[PET-MAD-S 1.6 (machine-learned potential)] rock salt zirconium(IV) carbide: volume per atom = 13.2 Å3/atom [expt.: volume 12.98 Å³/atom (298 K, diffraction)]